- B1 YAs, ε_[001] = -1.5%, uniaxial: GGA-PBE (remark: without LO-TO splitting) highest-frequency Γ mode without LO–TO splitting 196 1/cm
- RuMoCN (space group P6₃mc, hexagonal): SevenNet-l3i5 (machine-learned potential) (remark: without LO-TO splitting) highest-frequency Γ mode without LO–TO splitting 623 1/cm
- ScAuCdAl (space group F4̄3m, cubic): PET-OMat-S (machine-learned potential) (remark: without LO-TO splitting) highest-frequency Γ mode without LO–TO splitting 234 1/cm
- TiTaMoSi₆ (space group P2, monoclinic): PET-MAD-S 1.6 (machine-learned potential) (remark: without LO-TO splitting) highest-frequency Γ mode without LO–TO splitting 398 1/cm
- BAs, 2D sheet: GFN1-xTB (tight binding) (remark: without LO-TO splitting) highest-frequency Γ mode without LO–TO splitting 852 1/cm
- cubic Laves phase LuAl2 (space group Fd-3m): GGA-PBEsol (remark: without LO-TO splitting) highest-frequency Γ mode without LO–TO splitting 431 1/cm
- ScN (space group F4̄3m, cubic), in the InN lattice: BLYP (remark: without LO-TO splitting) highest-frequency Γ mode without LO–TO splitting 364 1/cm [lab value: ScN (Fm-3m): highest zone-centre phonon 340.7 cm⁻¹ (film, spectroscopic ellipsometry)]
- PbGe3 (space group P-6m2), on the lattice of SnGe3: GGA-PBEsol (remark: doubtful: differences from other cells or methods may come from unequal k-meshes, smearings or other settings; without LO-TO splitting) highest-frequency Γ mode without LO–TO splitting 278 1/cm
- B2 NiAl, (110) biaxial strain, ε = +1.6%: GGA-PBEsol (remark: without LO-TO splitting) highest-frequency Γ mode without LO–TO splitting 308 1/cm
- PtRhCo2 (space group R-3m): MACE-MPA-0 (machine-learned potential) (remark: without LO-TO splitting) highest-frequency Γ mode without LO–TO splitting 228 1/cm
- ordered Ga₀.₇₅Al₀.₂₅Sb₀.₅As₀.₅ (space group P4̄m2, tetragonal): GGA-PBEsol (remark: without LO-TO splitting) highest-frequency Γ mode without LO–TO splitting 350 1/cm
- low quartz (SiO₂), uniaxial ε_[11̄00] = +3%, ε_⊥ = 0: non-SCC DFTB (tight binding) (remark: without LO-TO splitting) highest-frequency Γ mode without LO–TO splitting 1185 1/cm [lab value: unstrained SiO2 (P3221): highest zone-centre phonon 1157 cm⁻¹ (1.5 K, infrared reflectivity fit)]
- ordered Al₀.₂₅In₀.₇₅P (space group P4̄3m, cubic): GGA-PBEsol (remark: without LO-TO splitting) highest-frequency Γ mode without LO–TO splitting 393 1/cm
- RbAu₃Se₂ (space group P3̄m1, trigonal), ε_[0001] = +1.5%, uniaxial: GGA-PBE (remark: without LO-TO splitting) highest-frequency Γ mode without LO–TO splitting 234 1/cm
- InSe, 2D sheet: CHGNet 0.3.0 (machine-learned potential) (remark: without LO-TO splitting) highest-frequency Γ mode without LO–TO splitting 166 1/cm
- Li₂PdO₂ (space group Immm, orthorhombic), biaxially strained by +3% in the (100) plane, cell otherwise fixed: GGA-PBE (remark: without LO-TO splitting) highest-frequency Γ mode without LO–TO splitting 511 1/cm